Simulation summary

Q: What does PBEsol give for a neutral oxygen vacancy (next to 3 Sc and 1 Y) in monoclinic Y4Sc2O9 (C2/m) (30-atom cell)?
A: The calculated largest spacing between adjacent energy levels near the Fermi level is 2.564 eV and the calculated E_LUMO − E_HOMO is 1.027 eV.

Task: estimate the GW (G0W0@PBEsol) result for triclinic ScSb5Se3Te6 (P1).
Answer: calculated largest spacing between adjacent energy levels near the Fermi level 0.711 eV and calculated E_LUMO − E_HOMO 0.711 eV

Q: What does optB86b-vdW give for rock-salt PbSe (Fm-3m)?
A: The calculated largest spacing between adjacent energy levels near the Fermi level is 0.365 eV and the calculated E_LUMO − E_HOMO is 0.365 eV.
Experimentally, it has a band gap of 0.28 eV (300 K).

Task: estimate the HSE12s result for a neutral phosphorus vacancy (site 5 of 7) in rhombohedral In4Al3P7 (R3m) (42-atom cell) (remark: doubtful).
Answer: calculated largest spacing between adjacent energy levels near the Fermi level 0.304 eV, total spin magnetic moment of the cell 0.500 Bohr magnetons and maximum spin magnetic moment on a single atom 0.036 Bohr magnetons

Task: estimate the PBE0 result for gallium-site lead (site 4 of 4) in rhombohedral Ga4BNP4 (R3m) (1 in 12).
Answer: calculated largest spacing between adjacent energy levels near the Fermi level 1.207 eV, calculated E_LUMO − E_HOMO 0.824 eV, total spin magnetic moment of the cell 1 Bohr magnetons and maximum spin magnetic moment on a single atom 0.136 Bohr magnetons

Task: estimate the TM result for orthorhombic SeS (P212121).
Answer: calculated largest spacing between adjacent energy levels near the Fermi level 1.390 eV and calculated E_LUMO − E_HOMO 1.390 eV

Task: estimate the r²SCAN+D3(BJ) result for rock-salt MgSe.
Answer: calculated largest spacing between adjacent energy levels near the Fermi level 2.485 eV and calculated E_LUMO − E_HOMO 2.485 eV
Measurements on MgSe (zincblende, F-43m) find a band gap of 4.0 eV.

Task: estimate the PBE0 result for tetragonal Bi2MoO6 (P42/mnm).
Answer: calculated largest spacing between adjacent energy levels near the Fermi level 2.586 eV and calculated E_LUMO − E_HOMO 2.586 eV
Experiment gives Bi2MoO6 (orthorhombic, Pca21) a band gap of 2.74 eV (powder, UV-vis diffuse reflectance).

Task: estimate the PBEsol result for a neutral gallium antisite on the selenium site in a sheet of GaSe (36-atom cell).
Answer: calculated largest spacing between adjacent energy levels near the Fermi level 0.825 eV and calculated E_LUMO − E_HOMO 0.000 eV

Q: What does HISS give for mercury-site zinc (site 3 of 3) in monoclinic Hg3SSe2 (Cc) (1 in 18)?
A: The calculated largest spacing between adjacent energy levels near the Fermi level is 0.481 eV and the calculated E_LUMO − E_HOMO is 0.481 eV.

Task: estimate the PBEsol result for Zn substituting for Li (site 2 of 2) in Li2LaYTe4 (P2/m) (1 in 8).
Answer: calculated largest spacing between adjacent energy levels near the Fermi level 0.726 eV and calculated E_LUMO − E_HOMO 0.000 eV

Q: What does PBEsol give for Fe substituting for Si (site 1 of 4) in 8H-SiC (P63mc) (3.12% Fe) (remark: doubtful)?
A: The calculated largest spacing between adjacent energy levels near the Fermi level is 0.580 eV.
As measured, undoped SiC (8H, P63mc) has a band gap of 2.86 eV (indirect, exciton gap).

Task: estimate the HSE06 result for rhombohedral Mn2Cr3FeO8 (R-3m).
Answer: calculated largest spacing between adjacent energy levels near the Fermi level 2.501 eV, calculated E_LUMO − E_HOMO 2.501 eV and maximum spin magnetic moment on a single atom 4.176 Bohr magnetons

Q: What does PBEsol+U give for BeP2 (P21/c)?
A: The calculated largest spacing between adjacent energy levels near the Fermi level is 0.925 eV and the calculated E_LUMO − E_HOMO is 0.925 eV.

Q: What does PBEsol0 give for monoclinic Ba2ZnSi2O7 (C2/c)?
A: The calculated largest spacing between adjacent energy levels near the Fermi level is 6.683 eV and the calculated E_LUMO − E_HOMO is 6.683 eV.

Q: What does GW (G0W0@r²SCAN) give for monoclinic Y2ZrO5 (C2/c)?
A: The calculated largest spacing between adjacent energy levels near the Fermi level is 6.215 eV and the calculated E_LUMO − E_HOMO is 6.215 eV.

Q: What does HSE06 give for orthorhombic BaYCuSe3 (Cmcm)?
A: The calculated largest spacing between adjacent energy levels near the Fermi level is 1.834 eV and the calculated E_LUMO − E_HOMO is 1.834 eV.

Task: estimate the HSE06 result for niobium-site yttrium in cubic double perovskite Sr2AlNbO6 (1 in 4).
Answer: calculated largest spacing between adjacent energy levels near the Fermi level 4.046 eV and calculated E_LUMO − E_HOMO 0.000 eV

Task: estimate the HSE06 result for aluminum-site magnesium (site 2 of 4) in orthorhombic Al6AsSb5 (Pmm2) (1 in 24).
Answer: calculated largest spacing between adjacent energy levels near the Fermi level 1.276 eV and calculated E_LUMO − E_HOMO 0.000 eV

Task: estimate the HSE06 result for a neutral chlorine vacancy in trigonal TlHgInCl6 (P312) (27-atom cell).
Answer: calculated largest spacing between adjacent energy levels near the Fermi level 1.512 eV, calculated E_LUMO − E_HOMO 1.346 eV, total spin magnetic moment of the cell 1 Bohr magnetons and maximum spin magnetic moment on a single atom 0.415 Bohr magnetons

Task: estimate the r²SCANh result for monoclinic Rb2SnSb2 (C2/c).
Answer: calculated largest spacing between adjacent energy levels near the Fermi level 1.311 eV and calculated E_LUMO − E_HOMO 1.311 eV

Q: What does HSE06 give for zinc-site indium in tetragonal CdHg2ZnTe4 (P-42m) (1 in 4)?
A: The calculated largest spacing between adjacent energy levels near the Fermi level is 0.593 eV and the calculated E_LUMO − E_HOMO is 0.000 eV.

Q: What does SCAN+rVV10 give for H substituting for O (next to 4 Al) in MgAl2O4 (Cmcm) (1 in 40)?
A: The calculated largest spacing between adjacent energy levels near the Fermi level is 4.384 eV and the calculated E_LUMO − E_HOMO is 1.666 eV.

Q: What does HSE06 give for monoclinic Ca4Y7PbO16 (C2/m) (far pair)?
A: The calculated largest spacing between adjacent energy levels near the Fermi level is 2.707 eV, the calculated E_LUMO − E_HOMO is 2.707 eV and the pairwise interaction energy ΔE_int (positive = repulsive) is -0.856 eV.

Task: estimate the HISS result for tetragonal KAcCl4 (P4/mmm).
Answer: calculated largest spacing between adjacent energy levels near the Fermi level 6.426 eV and calculated E_LUMO − E_HOMO 6.426 eV

Task: estimate the DD-r²SCANH result for trigonal Bi2Se2ClI (P3m1).
Answer: calculated largest spacing between adjacent energy levels near the Fermi level 1.799 eV and calculated E_LUMO − E_HOMO 1.799 eV

Task: estimate the HSE06 result for oxygen-site phosphorus in cubic perovskite BaZrO3 (4.17% P).
Answer: calculated largest spacing between adjacent energy levels near the Fermi level 1.440 eV, calculated E_LUMO − E_HOMO 1.292 eV, total spin magnetic moment of the cell 1 Bohr magnetons and maximum spin magnetic moment on a single atom 0.473 Bohr magnetons
In experiments on undoped BaZrO3 (cubic perovskite, Pm-3m), the band gap is 5.3 eV.

Q: What does HSE06 give for orthorhombic In6NP5 (Pmm2)?
A: The calculated largest spacing between adjacent energy levels near the Fermi level is 0.372 eV and the calculated E_LUMO − E_HOMO is 0.372 eV.

Q: What does HSE06 give for C substituting for N (site 6 of 8) in Ga7AlN8 (P3m1) (12.5% C) (remark: doubtful: the k-mesh, or the interpolation on it, may be too coarse)?
A: The calculated largest spacing between adjacent energy levels near the Fermi level is 1.536 eV, the total spin magnetic moment of the cell is 0.000 Bohr magnetons and the maximum spin magnetic moment on a single atom is 0.000 Bohr magnetons.

Q: What does HSE06 give for tellurium-site sulfur (4-fold site) in orthorhombic CsLaCdTe3 (Cmcm) (1 in 18)?
A: The calculated largest spacing between adjacent energy levels near the Fermi level is 2.461 eV and the calculated E_LUMO − E_HOMO is 2.461 eV.

Task: estimate the r²SCAN+D3(BJ) result for 3R beta-CuCNS (R3m).
Answer: calculated largest spacing between adjacent energy levels near the Fermi level 2.317 eV and calculated E_LUMO − E_HOMO 2.317 eV
When it is measured, the band gap is 3.6 eV (beta, hexagonal (rhombohedral), powder, UV-visible absorption).

Q: What does HSE06 give for mercury-site gallium (site 1 of 3) in monoclinic CdHgTe2 (Pm) (1 in 6)?
A: The calculated largest spacing between adjacent energy levels near the Fermi level is 0.312 eV and the calculated E_LUMO − E_HOMO is 0.000 eV.